First-principles data

HSE06 hybrid DFT run on V2U2O11 [C2/m] finished: calculated energy gap = 2.18 eV
HSE06 hybrid DFT run on AlCsS2 [I-42d] finished: calculated energy gap = 4.65 eV
HSE06 hybrid DFT run on GaOCl [Pca21] finished: calculated energy gap = 4.37 eV
HSE06 hybrid DFT run on LaTeS [Cmce] finished: calculated energy gap = 1.13 eV
r2SCAN meta-GGA run on AgBa2Ge [Amm2] finished: calculated energy gap = 0.00 eV
HSE06 hybrid DFT run on wolframite-type ScTaO4 [P2/c] finished: calculated energy gap = 5.81 eV
r2SCAN+rVV10 run on HoTe3 [Cmcm] (remark: 4f levels left out) finished: calculated energy gap = 0.00 eV
r2SCAN+rVV10 run on ZrCaO3 [R-3] finished: calculated energy gap = 5.39 eV
HSE06 hybrid DFT run on Cs2PtAs2 [Cmcm] finished: calculated energy gap = 1.53 eV
HSE06 hybrid DFT run on K2Ge2O3 [I213] finished: calculated energy gap = 2.47 eV
HSE06 hybrid DFT run on Al4Te3S3 [Cm] finished: calculated energy gap = 3.15 eV
r2SCAN+rVV10 run on CeN2H2 [P-1], non-spin-polarized finished: calculated energy gap = 1.48 eV
r2SCAN meta-GGA run on Ba4ScRh5 [Cmmm] finished: calculated energy gap = 0.00 eV
r2SCAN meta-GGA run on CoLaSi3 [I4mm] finished: calculated energy gap = 0.00 eV
HSE06 hybrid DFT run on InAs4O6I [P6/mmm] finished: calculated energy gap = 3.63 eV
r2SCAN meta-GGA run on V2HfScSi2 [P-3m1] finished: calculated energy gap = 0.00 eV
HSE06 hybrid DFT run on defect chalcopyrite Al2HgSe4 finished: calculated energy gap = 2.42 eV
HSE06 hybrid DFT run on vacancy-ordered double perovskite TiRb2I6 finished: calculated energy gap = 1.71 eV
HSE06 hybrid DFT run on Al5AgS8 [P4332] finished: calculated energy gap = 2.16 eV
r2SCAN+rVV10 run on BaTeO3 [P21/m] finished: calculated energy gap = 3.08 eV; vs observed: optical gap = 3.8 eV (from a Tauc plot for direct transitions, at an unstated temperature, by diffuse reflectance, on a powder)
r2SCAN meta-GGA run on ScCuGe2 [P4/nmm] finished: calculated energy gap = 0.00 eV
HSE06 hybrid DFT run on LiNpO4 [Cmmm] finished: calculated energy gap = 2.67 eV
GW (G0W0 from r2SCAN) run on Sr2TeF2 [I4/mmm], start: r²SCAN finished: calculated energy gap = 4.21 eV
HSE06 hybrid DFT run on CuMg2Ca2P3 [P63/mmc] finished: calculated energy gap = 1.14 eV
r2SCAN meta-GGA run on Ir2Pt3Ga [C2/m] finished: calculated energy gap = 0.00 eV
r2SCAN meta-GGA run on MoNa4O5 [P-1] finished: calculated energy gap = 3.15 eV
HSE06 hybrid DFT run on Sn2CsI5 [I4/mcm] finished: calculated energy gap = 2.06 eV
HSE06 hybrid DFT run on Re3Rb2Se6 [C2/c] finished: calculated energy gap = 1.90 eV
HSE06 hybrid DFT run on La2TeS2 [Immm] finished: calculated energy gap = 2.73 eV
r2SCAN meta-GGA run on IrRuP [P4/nmm] finished: calculated energy gap = 0.00 eV
r2SCAN+rVV10 run on In2O(PO4) [P-1] finished: calculated energy gap = 2.81 eV
HSE06 hybrid DFT run on defect chalcopyrite Ga2HgS4 finished: calculated energy gap = 2.70 eV; vs observed: band gap = 2.84 eV